Computed values

ordered Ta0.5Nb0.5P (space group No. 25) by DFT (PBEsol) → density 8.959 g/cm³, avg. NN distance r_NN 2.521 angstrom, a 3.290 angstrom, b-axis lattice constant 3.319 angstrom, c-axis lattice parameter 5.700 angstrom, average distance from the P site to its 6 nearest neighbors 2.523 angstrom
Nb2S5 (space group No. 139) by MACE-MPA-0 (machine-learned potential) → elastic stiffness coefficient c44 4.41 GPa
Ni9PtFe2 (space group No. 123) by DFT (PBEsol) → mean atomic volume 11.0 Å³ per atom
FePTe3, free-standing 2D crystal, uniaxially strained in-plane by +4%, normal to a shortest lattice vector by DFT-LDA → strain energy 11.71 meV per atom, uniaxial stress (tension positive) 2.386 N/m, near-Fermi-level density of states (DOS, window half-width ≈ 0.2 eV) 0.537 states/eV per atom
Sn2CaSrO6 (space group No. 123) by TASK → electron band mass 0.24 m₀
CrRbCs2O3 (space group No. 14) by DFT (r2SCAN) → largest local magnetic moment (spin contribution) 2.770 Bohr magnetons
Al2Ga (space group No. 164), (0001) plane strained biaxially by +1.2% by DFT (r2SCAN) → near-Fermi-level density of states (DOS, window half-width ≈ 0.2 eV) 0.354 states/eV per atom, average Fermi velocity 14.42 10⁵ m/s, strain energy 1.787 meV per atom, average in-plane stress (σ_xx + σ_yy)/2 (tensile > 0) 0.711 GPa
CoRh (space group No. 166) by DFT (PBEsol) → mean atomic volume 12.2 Å³ per atom
AlGaIn2S6 (space group No. 146) by DFT (PBEsol) → elastic stiffness coefficient c13 55.10 GPa, elastic stiffness coefficient c33 136.8 GPa, elastic stiffness coefficient c44 25.87 GPa, Poisson's ratio from the Hill-averaged bulk and shear moduli 0.340, polycrystalline longitudinal sound velocity 5.476 km/s, transverse wave speed c_T in a polycrystalline solid 2.700 km/s
Co4N (space group No. 221), same cell size and shape as Mn4N by DFT (r2SCAN) → total magnetic moment per atom 1.42 μ_B/atom
Ti2SrBaO6 (space group No. 6) by DFT (r2SCAN) (remark: doubtful) → directionally averaged hole effective mass (harmonic mean) 1.334 m₀
Li3PS4 (space group I-42m) by PBE+D3(BJ) → directionally averaged hole effective mass (harmonic mean) 1.429 m₀
PtZrS4 (space group No. 10), (100) plane strained biaxially by -4.5% by DFT-LDA → strain energy 40.22 meV per atom, average in-plane stress (σ_xx + σ_yy)/2 (tensile > 0) -7.967 GPa
InB5N6 (space group P-62m), at 2 GPa by PET-OMAD-S+D3(BJ) (machine-learned potential) → mean atomic volume 9.6 Å³ per atom
CdI2, sheet by DFT-LDA → calculated electronic band gap 2.40 eV
half-Heusler CoTiSb, (111) plane strained biaxially by +2.4% by DFT (PBE) (remark: without LO-TO splitting) → ω_max(Γ) 249 cm^-1; vs experiment: unstrained CoTiSb (half-Heusler, F-43m): highest zone-centre phonon = 264 cm⁻¹ (300 K, Raman spectroscopy)